DFT results

sillimanite (Al2SiO5) (space group Pnma)
functional: HSE06@PBE
calculated largest Eg near the Fermi energy: 7.088 eV
calculated energy gap between occupied and unoccupied states: 7.088 eV
observed: band gap = 9.1 eV (single crystal, XPS valence edge plus core-level electron energy loss onset)

Ge2SeTe (space group Cm)
functional: GLLB-SC
calculated minimum direct band gap: 1.076 eV

K6Si2O7 (space group P21/c), neutral K vacancy (site 1 of 3), 30-atom cell
functional: DFT-PBEsol
net μ_spin per cell: 1 Bohr magnetons
largest on-site spin moment: 0.116 Bohr magnetons

InAlNSb(11-20) slab (space group P3m1), 3.9 Å slab
functional: PET-OMat-S (machine-learned potential)
surface energy: 0.15 J m-2

silver (Ag), slab cut parallel to the (10-10) plane, thickness ~10 Å, Cu replacing the outermost Ag atoms
functional: DFT-PBE
calculated bandgap energy: 0.00 eV

MgHgZnTe3 (space group P3m1), (11-20) surface, 4.5 Å film
functional: HSE06@PBE
E_vac − E_VBM: 5.91 eV

NaCl-type lutetium monosulfide(110) slab, 7.5 Å slab
functional: DFT-PBEsol
E_vac − EF: 3.18 eV

zirconium titanate (ZrTiO4) (space group P2/c), (001) facet, 5.2 Å slab
functional: DFT-PBE
calculated bandgap energy: 3.04 eV
observed: bulk ZrTiO4 (alloy, Pbcn): band gap = 3.65 eV (diffuse reflectance at room temperature)

indium antimonide (InSb) (space group Pmmn)
functional: DFT-PBE
volume per atom: 28.8 Å³/atom
observed: InSb (F-43m): volume = 33.85 Å³/atom (diffraction)

Ti2Ga (space group P63/mmc), In substituting for Ga (In_{Ga}), 1 of 12 replaced
functional: DFT-PBEsol
remark: doubtful: it includes the strain energy of another functional's geometry
energy of substitution: 1.04 eV

yttrium tantalate (YTaO4) (space group P21), (001) facet, 5.3 Å slab
functional: DFT-PBEsol
E_vac − E_VBM: 3.58 eV

TaNbC2 (space group P4/mmm), neutral Nb vacancy, 32-atom cell
functional: DFT-PBE
density of electronic states g(E) within roughly 0.4 eV on either side of the Fermi level: 0.328 states/eV per atom